* Cu3In (space group Fm-3m): r2SCAN formation energy 0.0 eV/atom
* NbVN2 (space group Pmm2): MS2 density of states within about 0.4 eV of the Fermi energy 0.161 states/eV per atom
* MgAu8 (space group I4/mmm): MACE-MPA-0 (machine-learned potential) lowest optical phonon frequency at Γ (imaginary shown as negative) 53.04 1/cm
* TaNb3As2P2 (space group Cm), +2.25% biaxial strain in the (001) plane, other dimensions held: r2SCAN mean nearest-neighbour (NN) spacing 2.588 angstrom, d_min(P–first shell) 2.553 angstrom, d_max from P to its first coordination shell 2.605 angstrom
* MgZnS2 (space group P-4m2), +0.75% biaxial strain in the (001) plane: GW (G0W0 from HSE06) calculated band gap Eg 4.6 eV
* C46H44N6O2 (space group P-1): SCC-DFTB+LJ (tight binding) (remark: doubtful) electron effective mass 5.51 mₑ
* BaCaHgP2 (space group P1), P1 order with 64% unlike pairs: HSE06 calculated band gap Eg 1.0 eV
* MgY2Ag (space group Ima2): PET-OMAD-S (machine-learned potential) (remark: doubtful: it relaxed to a cell whose proportions differ from the given one's by over 8%) incompressibility 50 GPa
* CdPb4S4Se (space group R3m), +0.75% uniaxial strain along [11-20]: r2SCAN mean transverse strain ε_trans -0.252 %
* TiSi3NbC5 (space group P3m1): MACE-MPA-0 (machine-learned potential) arithmetic mean of the Voigt and Reuss shear moduli 72.45 GPa, polycrystalline Young's modulus (Hill) 192.8 GPa, C11 323.4 GPa, C12 127.7 GPa, C13 108.4 GPa, C33 368.0 GPa
* AuCl3 (space group P2_1/c), at 8 GPa: r2SCAN+D3(BJ) hole conductivity effective mass (directional harmonic mean) 1.028 mₑ
* Mo10B4AsP (space group I422), +2% uniaxial strain along [100]: HSE06 calculated band gap Eg 0.0 eV
* Sc3Pd2Zn3Ga (space group P-6): r2SCAN D_calc 6.600 g/cm^3, mean nearest-neighbour (NN) spacing 2.668 angstrom, lattice constant a 7.247 angstrom, lattice constant c 3.394 angstrom, average distance from the Zn site to its 12 nearest neighbors 2.950 angstrom
* MgIn2 (space group I4/mmm), +3% uniaxial strain along [110]: PBEsol lattice constant a 3.303 angstrom, lattice constant c 13.02 angstrom, D_calc 5.945 g/cm^3, mean nearest-neighbour (NN) spacing 3.107 angstrom, d_min(In–first shell) 3.107 angstrom, d_max from In to its first coordination shell 3.303 angstrom
* Cs4RbKSb2 (space group P-6m2): PET-MAD-S 1.6 (machine-learned potential) (remark: without LO-TO splitting) ω_max(Γ) 104 1/cm
* CsCrSO6 (space group P312): LDA (remark: doubtful: it includes the strain energy of another functional's geometry) formation energy -1.8 eV/atom
* Ag6TaNbS8 (space group P-4m2): DD-RSH-CAM calculated smallest direct gap 3.560 eV
* Ca5TaSb3O15 (space group P3m1): MACE-MPA-0 (machine-learned potential) lowest optical phonon frequency at Γ (imaginary shown as negative) -192.6 1/cm
* IrSbTe (space group P213), +1% biaxial strain in the (111) plane: TM electron effective mass 0.74 mₑ
* C13H10N4O5 (space group C2): HISS electron effective mass 3.36 mₑ
* In6GaAlN8 (space group P3m1), -1.2% biaxial strain in the (0001) plane: PBEsol electron effective mass 0.05 mₑ
* RbCrTe2O8 (space group P-3): r2SCAN electron effective mass 0.61 mₑ
* Ga3In3P2Sb4 (space group Cm), +3% biaxial strain in the (001) plane, other dimensions held: PBEsol mean nearest-neighbour (NN) spacing 2.585 angstrom, d_min(P–first shell) 2.502 angstrom, d_max from P to its first coordination shell 2.699 angstrom
* TiCo2Ga (space group Fm-3m): r2SCAN lattice constant a 5.795 angstrom, D_calc 8.038 g/cm^3, mean nearest-neighbour (NN) spacing 2.509 angstrom; vs lab value: a = 5.844 Å (diffraction)